Computed values

MACE-MPA-0 (machine-learned potential) run on CaMgCuO3 (space group Imm2), at p = 4 GPa finished: atomic volume = 11 Å³ per atom
DFT (PBEsol) run on magnesium metasilicate perovskite finished: atomic volume = 8 Å³ per atom; vs experiment: volume = 8.12 Å³/atom (diffraction)
PET-OMat-S (machine-learned potential) run on scheelite-type CaZnF4 finished: atomic volume = 13 Å³ per atom; vs experiment: volume = 13.00 Å³/atom (diffraction)
EAM (force field) run on AgCuAl2 (space group P-6m2), biaxially strained by +2% in the (10-10) plane finished: atomic volume = 16 Å³ per atom
PET-MAD-S 1.6 (machine-learned potential) run on ordered Ta0.75Nb0.25C (space group I4/mmm), -0.75% [100] uniaxial strain finished: atomic volume = 11 Å³ per atom
MACE-MPA-0 (machine-learned potential) run on Fe3MnPt3Ni5 (space group Pmmm) finished: atomic volume = 13 Å³ per atom
vdW-DF-cx run on MnAuSb (space group F-43m) (remark: not the ground state) finished: atomic volume = 22 Å³ per atom; vs experiment: volume = 21.58 Å³/atom (diffraction)
PBE+D3(BJ) run on ZnSnS3 (space group P3m1), input structure in space group P3m1 finished: atomic volume = 22 Å³ per atom